monoclinic ScAlO3 (P2_1/m, monoclinic), -1.5% biaxial strain in the (100) plane by r²SCAN -> volume 12 Å³/atom [observed: unstrained ScAlO3 (Pnma): volume 9.30 Å³/atom (diffraction)]
tetragonal NaCdPS4 (I-4, tetragonal) by DFT-LDA -> ΔEf -0.6 eV atom⁻¹
rhombohedral La2PtAl3 (R-3m, rhombohedral), at 0.5 GPa by HSE -> volume 21 Å³/atom
tetragonal Pd4Te (P-42_1c, tetragonal) by r2SCAN+SOC -> ΔEf -0.2 eV atom⁻¹
tetragonal YSeF (P4/nmm, tetragonal) by HSE (remark: doubtful) -> hole effective mass mh* harmonically averaged over directions 0.520 mₑ
tetragonal MnSi2 (P4/mmm, tetragonal) by rVV10 -> ΔEf -0.2 eV atom⁻¹
Ta2Nb3W (Cm) by HSE12s -> volume 18 Å³/atom
Cs2SiP2 (Ibam) by DFT-LDA -> volume 30 Å³/atom [observed: volume 32.66 Å³/atom (diffraction)]
orthorhombic IrInS (Pmn2_1, orthorhombic) by PET-OMat-S (machine-learned potential) -> min. optical phonon freq. at Γ (imag. as negative) 71.75 cm⁻¹, κl,avg (300 K) 6.072 W/(m K), mean phonon thermal conductivity κph at room temperature, excluding phonon-isotope scattering 6.193 W/(m K)
Hf3SiC (Pm-3m) by r²SCAN -> calculated Eg 0.0 eV
trigonal CrZrAs2 (P-3m1, trigonal) by HSE -> net spin moment 0.0 Bohr magnetons per atom
orthorhombic MgSnPBi (I2_12_12_1, orthorhombic) by DFT-LDA -> volume 29 Å³/atom
TaHfInC (P-6m2) by HSE03 -> volume 16 Å³/atom
Ba2NF (R-3m), at 2 GPa by DD-RSH-CAM -> calculated direct band gap 2.509 eV
HfGeO4 (Cmmm) by r²SCAN -> volume 11 Å³/atom [observed: HfGeO4 (I41/a): volume 10.34 Å³/atom (diffraction)]
tetragonal Y2RuZn2 (I4/mmm, tetragonal), on the lattice of Sc2RuZn2 by r²SCAN -> out-of-plane (c-axis) ρλ product 9.443 10⁻¹⁶ Ω m²